Computed values

We ran MGGAC on triclinic CH3N3O2S in P-1, #2 and found that its calculated minimum direct band gap is 5.022 eV.

We ran DFT-r2SCAN on BaCdTiSe4 in P21/m (-1% biaxial strain in the (100) plane) and found that its conduction-band effective mass is 1.72 m0.

When SrCa2Ga4 in Immm is calculated with DFT (LDA) (remark: doubtful: it includes the strain energy of another functional's geometry), the formation energy is -0.49 eV atom⁻¹.

When rhombohedral B2PAs in R3m, #160 (under biaxial strain of +2.4% in the (10-10) plane, other dimensions fixed) is calculated with WC, the calculated minimum direct band gap is 2.530 eV.

When SrHOBr in P63mc is calculated with DFT-r2SCAN, the calculated E_gap is 5.11 eV.

We ran MACE-MPA-0 (machine-learned potential) on ZrTiSi in P4/nmm and found that its cell volume per atom is 17.8 Å3/atom.

We ran DFT-r2SCAN on monoclinic SmAg2Zn in C2/c, #15 and found that its formation energy is -0.24 eV atom⁻¹.

When rhombohedral TiSHBr in R3m, #160 is calculated with SevenNet-l3i5+D3(BJ) (machine-learned potential), the formation energy is -1.15 eV atom⁻¹.

When C6Cl4O2 in P21/c (at 1.5 GPa) is calculated with r2SCAN+D3(BJ), the a-axis length is 8.294 Å, the b lattice parameter is 5.356 Å, the lattice parameter c is 8.537 Å, the ρ_calc is 2.241 g cm⁻³, the nearest-neighbor distance averaged over all atoms is 1.417 Å and the minimum distance from C to its nearest neighbors is 1.212 Å. Measurements on C6Cl4O2 (P21/c) find a = 8.575, b = 5.69, c = 8.7 Å (single crystal, 100 K, single-crystal X-ray diffraction, on the paper's own axes).

We ran DFT-PBEsol on rhombohedral GaIn3AlN5 in R3m, #160 (at the lattice parameters of ScIn3AlN5) and found that its G_VRH is 64.98 GPa, its Young's modulus (Voigt–Reuss–Hill average) is 166.3 GPa, its c11 is 223.2 GPa, its c12 is 78.27 GPa, its c13 is 63.71 GPa and its c33 is 276.2 GPa.

We ran DFT-r2SCAN on monoclinic MnIn2S2Se2 in C2, #5 (parallel spins) and found that its net spin moment is 0.71 μ_B/atom.

When tetragonal ScSi2 (scandium disilicide) in I4/mmm, #139 is calculated with DFT-r2SCAN, the cell volume per atom is 16.8 Å3/atom. When ScSi2 (P6/mmm) is measured, the volume is 14.97 Å³/atom (diffraction).

We ran DFT-r2SCAN on monoclinic TaTiSi4 in P2/c, #13 ((100) in-plane biaxial strain of -0.75%) and found that its a-axis length is 4.785 Å, its b lattice parameter is 8.230 Å, its lattice parameter c is 4.880 Å, its ρ_calc is 6.732 g cm⁻³, its nearest-neighbor distance averaged over all atoms is 2.525 Å and its minimum distance from Ta to its nearest neighbors is 2.573 Å.

We ran DFT-r2SCAN on monoclinic IrAuS4 in P2/m, #10 and found that its directionally averaged hole effective mass (harmonic mean) is 0.604 m0.

When trigonal InAl2N2As in P3m1, #156 is calculated with DFT-r2SCAN, the formation energy is -0.49 eV atom⁻¹.

When tetragonal Ca2Ni2O5 in P4/mmm, #123 is calculated with SG4, the cell volume per atom is 11.0 Å3/atom.